* FeZn13 (C2/m), +0.5% biaxial strain in the (001) plane: r2SCAN a-axis length 10.67 Å, length of lattice vector b 7.491 Å, c 5.002 Å, density 7.667 g/cm^3, mean NN distance 2.536 Å, minimum first-shell distance around Fe 2.501 Å; vs observed: FeZn13 (C2/m): a = 13.424, b = 7.608, c = 5.061 Å (on the paper's own axes); unstrained FeZn13 (monoclinic, C2/m): density 7.18 g/cm³